Calculations on Na3VB6O13 (space group P212121, No. 19) (at the r2SCAN geometry) with LAK yield a theoretical smallest direct gap of 3.94 eV.
With B3LYP, we obtain for Ga4SnS7 (space group Pc, No. 7) a cell parameter a of 7.482 Å, a unit cell dimension b of 6.572 Å, a cell length c of 12.817 Å and a beta of 105.76 degrees. Experimentally, it has a = 7.269, b = 6.361, c = 12.408 Å (293 K, X-ray diffraction, on the paper's own axes).